Simulation summary

We ran r2SCAN on ZrIn2 (I41/amd) and found that its enthalpy of formation is -0.4 eV/atom. As measured, it has a formation enthalpy of -114.6 kJ/mol (298 K, drop solution calorimetry in liquid aluminium). We ran r²SCAN+rVV10 on Ag2HgSI2 (Cmc21, no. 36) and found that its enthalpy of formation is -0.3 eV/atom. We ran r2SCAN on BiMo6Se8 (R-3, no. 148) and found that its enthalpy of formation is -0.5 eV/atom. When Nb6MoIn (Pm-3, no. 200) is calculated with r2SCAN, the enthalpy of formation is -0.1 eV/atom. When antiperovskite Sc3TlC is calculated with r2SCAN, the enthalpy of formation is -0.8 eV/atom. When Ac4PtSe3 (Cmmm, no. 65) is calculated with r²SCAN+rVV10, the enthalpy of formation is -1.9 eV/atom. We ran r2SCAN on Ni7GaGe2 (I4/mmm, no. 139) and found that its enthalpy of formation is -0.2 eV/atom. When CsNb4Cl11 (Pmma) is calculated with r2SCAN, the enthalpy of formation is -1.7 eV/atom. We ran r²SCAN+rVV10 on Ac3SbS6 (Cmc21) and found that its enthalpy of formation is -2.0 eV/atom. We ran r²SCAN+rVV10 on C15H18ClNO (P21, no. 4) and found that its enthalpy of formation is -0.1 eV/atom. When RbK2GeSe3 (C2/m, no. 12) is calculated with r²SCAN+rVV10, the enthalpy of formation is -1.2 eV/atom. We ran r2SCAN on Ti3Ni4In (P4/mmm, no. 123) and found that its enthalpy of formation is -0.3 eV/atom. When TaPd4In (C2/m, no. 12) is calculated with r2SCAN, the enthalpy of formation is -0.5 eV/atom. We ran r²SCAN+U on VOF2 (P2, no. 3) and found that its enthalpy of formation is -2.9 eV/atom. When VW2Si6 (C222, no. 21) is calculated with r2SCAN, the enthalpy of formation is -0.3 eV/atom. When NaHgCdF6 (Pc, no. 7) is calculated with r2SCAN, the enthalpy of formation is -2.0 eV/atom. We ran r²SCAN+U on Bi2NiRhO8 (P2/m, no. 10) and found that its enthalpy of formation is -1.0 eV/atom. We ran r2SCAN on LaPd2Al2 (P4/nmm, no. 129) and found that its enthalpy of formation is -0.9 eV/atom. We ran r²SCAN+U on Cu2Pt3O8 (C2/m, no. 12) and found that its enthalpy of formation is -0.7 eV/atom. We ran r²SCAN+rVV10 on RbAgPuCl6 (P-31c) and found that its enthalpy of formation is -1.9 eV/atom. When SrZrRuO6 (P-31c) is calculated with r2SCAN, the enthalpy of formation is -2.3 eV/atom. When MgRh2PdC (P4/mmm, no. 123) is calculated with r2SCAN, the enthalpy of formation is -0.3 eV/atom. We ran r2SCAN on CuPtO3 (Cmmm, no. 65) and found that its enthalpy of formation is -0.7 eV/atom. We ran r2SCAN on YNbO4 (C2/m, no. 12) and found that its enthalpy of formation is -3.3 eV/atom. We ran r²SCAN+rVV10 on La6AgN3 (P21/m, no. 11) and found that its enthalpy of formation is -0.9 eV/atom. When RbNbV2O8 (Pnma) is calculated with r2SCAN, the enthalpy of formation is -2.7 eV/atom. We ran r2SCAN on SrIrIO6 (P312, no. 149) and found that its enthalpy of formation is -1.2 eV/atom. When Sr3Fe3N5 (P-1) is calculated with r2SCAN, the enthalpy of formation is -0.7 eV/atom. We ran r2SCAN on Mg6Rh2Ag (P42/mnm) and found that its enthalpy of formation is -0.3 eV/atom. We ran r2SCAN on VCo5Ir6 (Immm, no. 71) and found that its enthalpy of formation is -0.1 eV/atom. We ran r2SCAN on Yb5Pb3 (P63/mcm, no. 193) and found that its enthalpy of formation is -0.7 eV/atom. Experiment gives it a formation enthalpy of -462 kJ/mol (298 K, Knudsen effusion mass spectrometry). When InRuI6 (C2) is calculated with r²SCAN+rVV10, the enthalpy of formation is -0.4 eV/atom.